DFT results

formula	symmetry	system	observed	theory	remark	result
(201) cubic Mo6OsGe surface	Pm-3, No. 200	-	-	r2SCAN meta-GGA	-	surface energy γ 2.68 J m⁻²
(101) tetragonal strontium chromate surface	I41/a, No. 88	NM calculation	-	r2SCAN meta-GGA	-	surface energy γ 0.57 J m⁻²
trigonal KTaWO6	P3, No. 143	-	-	r²SCANh	-	heat of formation -2.61 eV atom⁻¹
Cs4B6Sb11	C2/m	-	-	HSE06 hybrid DFT	-	calculated Eg 0.89 eV
(010) orthorhombic sodium tetrafluoroberyllate surface	Ama2, No. 40	-	-	r2SCAN meta-GGA	-	surface energy γ 0.42 J m⁻²
rhombohedral IrPd2Ag	R-3m, No. 166	-	-	r2SCAN meta-GGA	-	modulus of rigidity 73 GPa; modulus of elasticity 194 GPa
mcconnellite (cuprous chromite)	-	temperature: 300	thermal conductivity 5.5 W/(m K) (polycrystal, 300 K)	HSE06 hybrid DFT	without scattering by spins	BTE-calculated κ_latt in the direction of easiest heat flow at room temperature (DFT-HSE06) 94.72 W/m-K; κL,avg (300 K, isotopically pure, BTE, HSE06) 86.02 W/m-K; lattice thermal conductivity along the a axis at room temperature from the Boltzmann transport equation with HSE06 77.98 W/m-K; lattice thermal conductivity along the b axis at room temperature from the Boltzmann transport equation with HSE06 77.98 W/m-K; lattice part of the thermal conductivity parallel to c at room temperature (Boltzmann transport theory, HSE06 hybrid DFT) 94.72 W/m-K
orthorhombic potassium alanate	Pnma, No. 62	-	-	HSE06 hybrid DFT	-	calculated Eg^dir 6.17 eV
rhombohedral Ba2PI	R-3m, No. 166	-	-	GW (G0W0 from r²SCAN)	-	calculated Eg 2.36 eV
hexagonal francium hydride	P63/mmc, No. 194	-	-	r²SCAN with independent particles and HSE06's gap, where absorption reaches 1 per μm	by direct transitions alone, 0.18 eV above the indirect gap	photon energy at which the absorption coefficient reaches 1 μm⁻¹ 3.76 eV
cubic ordered BeTe0.75Se0.25	P-43m, No. 215	temperature: 300, mass of: Se, mass: 127.6	-	Boltzmann equation in r²SCAN, with Se's mass set to 127.6	-	off-diagonal share of the phonon thermal conductivity at room temperature from r2SCAN Boltzmann transport with one atomic species assigned a different mass 0.82 %; relative weight of four-phonon processes in the scattering of heat-conducting phonons at room temperature after changing the mass of one atomic species (r2SCAN Boltzmann transport) 6.3 %; phonon MFP at 50% κL accumulation at room temperature from the r2SCAN BTE with the atomic mass of one element modified 109.8 nm; BTE-calculated LTC along the a axis at room temperature using r2SCAN with one element assigned a different mass 49.06 W/m-K; phonon thermal conductivity along the b axis at room temperature from r²SCAN Boltzmann transport calculations with the mass of one atomic species modified 49.06 W/m-K; lattice thermal conductivity along the c axis at room temperature (BTE, r2SCAN, one element's mass modified) 49.06 W/m-K
Sc2S3	Immm	(011) surface	-	r2SCAN meta-GGA	-	ionization potential 6.42 eV
AlSbO4	I41md	temperature: 300	-	r2SCAN meta-GGA	-	highest principal lattice thermal conductivity (LTC) at room temperature from an r2SCAN phonon BTE calculation 31.19 W/m-K; direction-averaged phonon thermal conductivity of the isotopically pure crystal at room temperature from the Boltzmann transport equation with r2SCAN 28.77 W/m-K; proportion of heat-carrying phonon scattering due to four-phonon interactions in an r2SCAN BTE calculation at room temperature 1.9 %; MFP below which phonons contribute 50% of κ_lat at room temperature (r²SCAN, BTE) 81.3 nm; lattice thermal conductivity along the a axis at room temperature from the Boltzmann transport equation with r2SCAN 27.24 W/m-K; r2SCAN lattice thermal conductivity κL in the b direction at room temperature from the phonon Boltzmann equation 27.24 W/m-K
cubic V6SiAs	F4132, No. 210	-	-	r²SCAN with the coupling to phonons	-	γ (r2SCAN) 38.36 mJ/(mol K²)
CdZrSnS4	Imma	-	-	HSE06 hybrid DFT	-	calculated Eg 0.00 eV
MgAl2S4	Fd-3m	-	-	r2SCAN meta-GGA	-	net spin moment 0.00 μB/atom
trigonal Bi2In2Ga3SnO11	P3m1, No. 156	-	-	r2SCAN meta-GGA	-	modulus of rigidity 47 GPa; modulus of elasticity 127 GPa
tetragonal Dy2HfRu3	P4/mmm, No. 123	-	-	r2SCAN meta-GGA	-	electron-phonon resistivity at 300 K 6.0 μΩ-cm
tetragonal MgCo2B2	I4/mmm, No. 139	-	-	r2SCAN meta-GGA	-	calculated Eg 0.00 eV
Be2Si3C4	P-4m2	-	-	r2SCAN meta-GGA	-	calculated density 3.04 g cm⁻³; E_compound − E_competing phases 136 meV atom⁻¹; energy of cohesion 5.94 eV atom⁻¹
trigonal Sb2Se	P-3m1, No. 164	-	-	r²SCAN+D4	-	bulk modulus B0 34 GPa
Mo7Si	Pm-3	spin-orbit: if heavy	-	linear response in r²SCAN	-	electron-phonon coupling parameter λel-ph 0.72
trigonal Hf3B2O	P3m1, No. 156	-	-	r2SCAN meta-GGA	-	bulk modulus B0 203 GPa
orthorhombic In4Te2S	P21212, No. 18	-	-	r²SCAN+rVV10	-	heat of formation -0.43 eV atom⁻¹
trigonal Ti3C2Cl	P-3m1, No. 164	-	-	DFT (PBEsol)	-	bulk modulus B0 157 GPa
SrDyAuSe3	Pnma	-	-	HSE06 hybrid DFT	4f levels left out	calculated Eg^dir 1.99 eV
monoclinic CuNiSe4	P21/c, No. 14	-	-	r2SCAN meta-GGA	-	heat of formation -0.23 eV atom⁻¹
rhombohedral tungsten trioxide	R-3c, No. 167	-	WO3 (P21/c): smallest direct gap 3.5 eV (direct optical gap, photoelectrochemical)	HSE06 hybrid DFT	-	calculated Eg^dir 2.15 eV
trigonal WAs2Te2	P3m1, No. 156	temperature: 300	-	r²SCAN+rVV10	-	highest principal lattice thermal conductivity (LTC) at room temperature from an r2SCAN phonon BTE calculation 24.66 W/m-K; direction-averaged phonon thermal conductivity of the isotopically pure crystal at room temperature from the Boltzmann transport equation with r2SCAN 16.75 W/m-K; proportion of heat-carrying phonon scattering due to four-phonon interactions in an r2SCAN BTE calculation at room temperature 11.0 %; MFP below which phonons contribute 50% of κ_lat at room temperature (r²SCAN, BTE) 66.6 nm; lattice thermal conductivity along the a axis at room temperature from the Boltzmann transport equation with r2SCAN 24.66 W/m-K; r2SCAN lattice thermal conductivity κL in the b direction at room temperature from the phonon Boltzmann equation 24.66 W/m-K
trigonal MgSi5C5	P3m1, No. 156	-	-	r2SCAN meta-GGA	-	modulus of rigidity 170 GPa; modulus of elasticity 396 GPa
tetragonal Ta2NbN4	I4/mmm, No. 139	-	-	r²SCAN+rVV10	-	calculated density 10.92 g cm⁻³; E_compound − E_competing phases 86 meV atom⁻¹; energy of cohesion 7.37 eV atom⁻¹; DOS at EF 0.21 per eV per atom
rhombohedral GdBiFe2O6	R3, No. 146	-	-	HSE06, on the structure from r²SCAN	-	ion-clamped dielectric constant from the HSE06 hybrid functional 5.78